Calculated properties

Q: What does B3LYP give for paraelectric antimony sulfide iodide (remark: it relaxed far from the starting structure)?
A: The cell volume per atom is 42.0 Å3/atom.
When it is measured, the volume is 29.73 Å³/atom (diffraction).

Q: What does hybrid DFT (HSE06) give for MoNa3O4Cl (space group P4/nmm, tetragonal)?
A: The cell volume per atom is 16.8 Å3/atom.
In the lab, it shows a volume of 16.66 Å³/atom (296 K, diffraction).

Q: What does r2SCAN+D4 give for ErBiW2O9 (space group Pnma)?
A: The cell volume per atom is 13.5 Å3/atom.
Experimentally, it has a volume of 13.79 Å³/atom (293 K, diffraction).

Q: What does r2SCAN0 give for CdI2-type tin(IV) selenide?
A: The cell volume per atom is 27.5 Å3/atom.
In the lab, it shows a volume of 25.64 Å³/atom (diffraction).

Task: estimate the MS2 result for ErPdBi (space group F-43m).
Answer: cell volume per atom 23.8 Å3/atom

Task: estimate the r2SCANh result for DyFeO3 (space group Pnma).
Answer: cell volume per atom 11.1 Å3/atom
As measured, DyFeO3 (Pnma) has a volume of 11.31 Å³/atom (293 K, diffraction).

Q: What does PBE+U give for olivine LMP?
A: The cell volume per atom is 11.2 Å3/atom.
When it is measured, the volume is 10.81 Å³/atom (diffraction).

Q: What does hybrid DFT (HSE06) give for cotunnite-type SrH2 (space group Pnma)?
A: The cell volume per atom is 14.8 Å3/atom.
In experiments on it, the volume is 14.93 Å³/atom (293 K, diffraction).

Task: estimate the DFT (r2SCAN) result for AlB2-type titanium diboride (space group P6/mmm, hexagonal).
Answer: cell volume per atom 8.5 Å3/atom
When it is measured, the volume is 8.59 Å³/atom (diffraction).

Task: estimate the vdW-DF-cx result for Nb2Cs3AsSe11 (space group Cc, monoclinic).
Answer: cell volume per atom 30.5 Å3/atom
Experiment gives it a volume of 31.08 Å³/atom (diffraction).

Q: What does r2SCAN+rVV10 give for NiSc (space group Pm-3m, cubic)?
A: The cell volume per atom is 15.4 Å3/atom.
In the lab, it shows a volume of 15.94 Å³/atom (diffraction).

Q: What does DFT (r2SCAN) give for B2 RhSc?
A: The cell volume per atom is 16.5 Å3/atom.
In experiments on it, the volume is 16.45 Å³/atom (diffraction).

Task: estimate the DFT-PBE result for NaH (space group Fm-3m).
Answer: cell volume per atom 14.1 Å3/atom
When it is measured, the volume is 14.53 Å³/atom (diffraction).

Q: What does DFT (LDA) give for BaV2O8Se (space group Pnma, orthorhombic)?
A: The cell volume per atom is 13.1 Å3/atom.
Experimentally, BaV2O8Se (Pnma) has a volume of 14.02 Å³/atom (296 K, diffraction).

Q: What does DFT-PBEsol give for potassium hydroxide (space group P21/c, monoclinic)?
A: The cell volume per atom is 13.2 Å3/atom.
In the lab, it shows a volume of 14.04 Å³/atom (diffraction).

Q: What does DFT (r2SCAN) give for AuTeI (space group P21/c, monoclinic)?
A: The cell volume per atom is 35.1 Å3/atom.
Measurements on it find a volume of 32.36 Å³/atom (diffraction).

Q: What does r2SCAN+D3 give for yttrium hexaboride (space group Pm-3m, cubic)?
A: The cell volume per atom is 9.7 Å3/atom.

Task: estimate the revTPSS result for orthorhombic vanadium(V) oxide (space group Pmmn, orthorhombic).
Answer: cell volume per atom 13.0 Å3/atom
As measured, it has a volume of 12.91 Å³/atom (diffraction).

Task: estimate the DFT (r2SCAN) result for rocksalt strontium sulphide.
Answer: cell volume per atom 27.6 Å3/atom
Experimentally, it has a volume of 27.14 Å³/atom (diffraction).

Task: estimate the BLYP result for magnesium sulphide (space group F-43m, cubic).
Answer: cell volume per atom 23.7 Å3/atom
As measured, MgS (Fm-3m) has a volume of 17.61 Å³/atom (diffraction).

Q: What does PBE0 give for Ta2Tl4S11 (space group P-1, triclinic)?
A: The cell volume per atom is 28.1 Å3/atom.
In experiments on it, the volume is 25.74 Å³/atom (diffraction).

Task: estimate the revTPSS result for Hg2SO4 (space group P2/c).
Answer: cell volume per atom 17.4 Å3/atom
When it is measured, the volume is 16.61 Å³/atom (diffraction).

Task: estimate the DFT (LDA) result for δ3-molybdenum mononitride.
Answer: cell volume per atom 9.7 Å3/atom
Experimentally, it has a volume of 10.01 Å³/atom (diffraction).

Q: What does r2SCAN+rVV10 give for huanzalaite (magnesium tungsten oxide)?
A: The cell volume per atom is 10.8 Å3/atom.
In experiments on MgWO4 (P2/c), the volume is 10.98 Å³/atom (diffraction).